DFT results

When CsGeBr2Cl (Cm) is calculated with PET-MAD-S 1.6+D3(BJ) (machine-learned potential), the atomic volume is 33.9 Å3/atom.
When PtAsF (P3m1) is calculated with rev-vdW-DF2, the atomic volume is 16.7 Å3/atom.
We ran PBE+D3(BJ) on ordered W0.25Mo0.75Te0.25S1.75 (Pm) and found that its atomic volume is 18.5 Å3/atom.
We ran PET-OMat-S+D3(BJ) (machine-learned potential) on TaCu3Te3Se (R3m) and found that its atomic volume is 23.8 Å3/atom.
We ran r2SCAN+D3(BJ) on alpha-BeI2 (Ibam) and found that its atomic volume is 34.4 Å3/atom. Experimentally, it has a volume of 34.29 Å³/atom (diffraction).
We ran PET-OMAD-S (machine-learned potential) on Al4Ti (C2/m) and found that its atomic volume is 16.2 Å3/atom.
We ran PET-OMat-S (machine-learned potential) on L12 LaPd3 (Pm-3m) and found that its atomic volume is 18.9 Å3/atom. As measured, LaPd3 (Pm-3m) has a volume of 18.85 Å³/atom (diffraction).
When Pb2HfZrO6 (P4/mmm) is calculated with MACE-MPA-0 (machine-learned potential), the atomic volume is 14.6 Å3/atom.
When GaAlNSb (P2221) is calculated with MACE-MPA-0 (machine-learned potential), the atomic volume is 18.5 Å3/atom.
When ordered Ta0.25Nb0.75Bi (C2) is calculated with DFT-PBEsol, the atomic volume is 22.8 Å3/atom.
When SnAu3Li2 (C2/m) is calculated with SevenNet-0 (machine-learned potential), the atomic volume is 17.8 Å3/atom.
When NbSb5O6 (I4/mmm) is calculated with r2SCAN+rVV10, the atomic volume is 16.3 Å3/atom.
We ran DFT-PBEsol on Cu3Mg3P4 (P-43m) and found that its atomic volume is 17.5 Å3/atom.
When Lu2Si4TaNbO16 (P-4m2) is calculated with MACE-MPA-0 (machine-learned potential), the atomic volume is 11.1 Å3/atom.
When NiCu3 (Pm-3m) is calculated with DFT-PBE, the atomic volume is 11.7 Å3/atom.
When A15 Nb3Al (Pm-3n) is calculated with PW91, the atomic volume is 17.5 Å3/atom.
We ran PET-OMat-S (machine-learned potential) on GaAlSc4N6 (Cmmm) and found that its atomic volume is 10.9 Å3/atom.
We ran MACE-MPA-0 (machine-learned potential) on ScInO3 (R3c) and found that its atomic volume is 12.6 Å3/atom.
We ran DFT-PBEsol on SrAl2Si2 (P-3m1) and found that its atomic volume is 22.2 Å3/atom.
We ran DFT-PBEsol on GaAlS3 (R-3) and found that its atomic volume is 17.5 Å3/atom.
When cubic Laves phase LaAl2 (Fd-3m) is calculated with PET-OMat-S (machine-learned potential), the atomic volume is 22.6 Å3/atom.
When VNb4Ta3C6N2 (Cm) is calculated with MACE-MPA-0 (machine-learned potential), the atomic volume is 11.3 Å3/atom.
We ran PET-MAD-S 1.6+D3(BJ) (machine-learned potential) on AlGaInSb3 (Imm2) and found that its atomic volume is 30.6 Å3/atom.
We ran DFT-PBEsol on Ga3Al3As3SbP2 (P31m) and found that its atomic volume is 22.8 Å3/atom.
We ran DFT-PBE on AlIn3PAs3 (Pm) and found that its atomic volume is 27.1 Å3/atom.
When ordered InSe0.75S0.25 (Pm-3m) is calculated with DFT (LDA), the atomic volume is 23.4 Å3/atom.
We ran PET-MAD-S 1.6 (machine-learned potential) on ZnHgCdSe3 (P3m1) and found that its atomic volume is 27.0 Å3/atom.
We ran rev-vdW-DF2 on Ge2SbBiSe5 (P3m1) and found that its atomic volume is 25.6 Å3/atom.
When Pb2W (P6_222) is calculated with PET-OMAD-S (machine-learned potential), the atomic volume is 21.7 Å3/atom.
When WC-type VN is calculated with DFT-PBEsol, the atomic volume is 8.3 Å3/atom. As measured, VN (Fm-3m) has a volume of 8.82 Å³/atom (293 K, diffraction).
We ran PBE+D3(BJ) on TaNbW2S8 (Pmm2) and found that its atomic volume is 18.0 Å3/atom.
When In3P2As (I4/mmm) is calculated with PET-MAD-S 1.6 (machine-learned potential), the atomic volume is 21.5 Å3/atom.